Calculated properties

Within DFT (PBE), Hf$_3$O$_8$Zr (P-1, triclinic) is found to have a highest Γ-point phonon frequency of the simulation cell of 691.5 cm⁻¹ and an E − E(I-42m ordering) of -0.111 meV atom⁻¹. beta-Si3N4 (P63/m) (started as P63/m) was studied in DFT (PBEsol), where its relative energy E$_{rel}$ (reference: I-43d structure) equals -83.97 meV atom⁻¹. L12 LaSn$_3$ (Pm-3m, cubic) was studied in PET-OMat-S (machine-learned potential), where its bulk modulus B$_0$ equals 53 GPa. Measurements on LaSn3 (Pm-3m) find a bulk modulus of 51.5 GPa (295 K, from elastic constants of the neutron phonon dispersion). Within RPBE, CoFeNiPt (Pmmm, orthorhombic) is found to have a ΔH$_f$ of -0.17 eV atom⁻¹.